{"compound": "niobium tetrabromide", "space_group": "I4122", "system": "spin-paired calculation", "method": "r2SCAN+rVV10", "volume [Å³ per atom]": 28.3, "experiment": "NbBr4 (C2/m): volume 28.93 Å³/atom (298 K, diffraction)"}
{"compound": "Ta2CrB6", "space_group": "P6/mmm", "method": "r2SCAN", "ΔH_f [eV/atom]": -0.60}
{"compound": "Ru2TaIn", "space_group": "Fm-3m", "method": "r2SCAN", "G-modulus [GPa]": 124, "Young modulus [GPa]": 319}
{"compound": "ZrMo2Ni2B4", "space_group": "Immm", "method": "r2SCAN", "compression modulus [GPa]": 267}
{"compound": "CaSiN2", "space_group": "P3121", "method": "r2SCANh", "magnetization M [μ_B/atom]": 0.00}
{"compound": "tantalum dioxide", "space_group": "P21/c", "method": "r2SCAN, on the structure from r2SCAN, of the electrons alone", "refractive index from the r2SCAN meta-GGA": 3.222, "r²SCAN-calculated refractive index anisotropy Δn": 0.525}
{"compound": "CsCu5S3", "space_group": "Pmma", "method": "r2SCAN+rVV10", "volume [Å³ per atom]": 18.2, "experiment": "volume 18.95 Å³/atom (300 K, diffraction)"}
{"compound": "BaMn2Cu2As3", "space_group": "P-4m2", "method": "r2SCAN", "D_calc [g/cm3]": 6.17, "ΔE vs. competing phases [meV atom⁻¹]": 48, "cohesive energy per atom [eV/atom]": 3.70, "density of states at the Fermi energy [per eV per atom]": 0.23}
{"compound": "U2PN", "space_group": "C2/m", "method": "r2SCAN+rVV10", "magnetization M [μ_B/atom]": 0.00}
{"compound": "delafossite-type CuNbN2", "method": "r2SCAN+rVV10", "D_calc [g/cm3]": 6.23, "ΔE vs. competing phases [meV atom⁻¹]": 149, "cohesive energy per atom [eV/atom]": 5.74}
{"compound": "Cs4RbAu5", "space_group": "P4/m", "method": "HSEsol", "calculated smallest direct gap [eV]": 1.62, "D_calc [g/cm3]": 7.26, "ΔE vs. competing phases [meV atom⁻¹]": 43}
{"compound": "EuYIF4", "space_group": "P4/nmm", "method": "r2SCAN", "remark": "the magnetic order is undecided", "maximum local moment m_max [μB]": 6.76, "μ_0M [T]": 0.58, "energy of the lowest non-ferromagnetic order relative to the ferromagnetic state [meV per magnetic atom]": 0.0}
{"compound": "PbSnS2", "space_group": "Pmc21", "method": "HSEsol", "calculated smallest direct gap [eV]": 1.38, "D_calc [g/cm3]": 6.60, "ΔE vs. competing phases [meV atom⁻¹]": 1, "experiment": "PbSnS2 (teallite, Pnma): density 6.501 g/cm³"}
{"compound": "La4CuCoO8", "space_group": "C2/m", "method": "r2SCAN+U", "remark": "the magnetic order is undecided", "magnetization M [μ_B/atom]": 0.00}
{"compound": "W3O4Cl8", "space_group": "P1", "method": "r2SCAN", "D_calc [g/cm3]": 4.25, "ΔE vs. competing phases [meV atom⁻¹]": 14, "cohesive energy per atom [eV/atom]": 4.58}
{"compound": "SrRu2As2", "space_group": "I4/mmm", "method": "r2SCAN", "magnetization M [μ_B/atom]": 0.00}
{"compound": "ScNb3S6", "space_group": "P6322", "method": "r2SCAN", "volume [Å³ per atom]": 18.9}
{"compound": "Cs3KCl4", "space_group": "P4/mmm", "method": "r2SCAN+rVV10", "D_calc [g/cm3]": 3.43, "ΔE vs. competing phases [meV atom⁻¹]": 56, "cohesive energy per atom [eV/atom]": 3.33}
{"compound": "Sr2Ru2GeN", "space_group": "Immm", "method": "r2SCAN", "calculated band gap E_g [eV]": 0.00}
{"compound": "Cs2CdZnCl6", "space_group": "Fm-3m", "method": "r2SCAN+rVV10", "volume [Å³ per atom]": 26.4}
{"compound": "Rb3NiO3", "space_group": "Imm2", "method": "r2SCAN", "volume [Å³ per atom]": 23.3}
{"compound": "Li3CaLa2Tl3", "space_group": "Amm2", "method": "r2SCAN", "ΔH_f [eV/atom]": -0.39}
{"compound": "cobalt metastannate", "space_group": "R3c", "method": "r2SCAN", "magnetization M [μ_B/atom]": 0.00}
{"compound": "lithium aluminum telluride", "space_group": "P3m1", "method": "r2SCAN", "ΔH_f [eV/atom]": -0.71}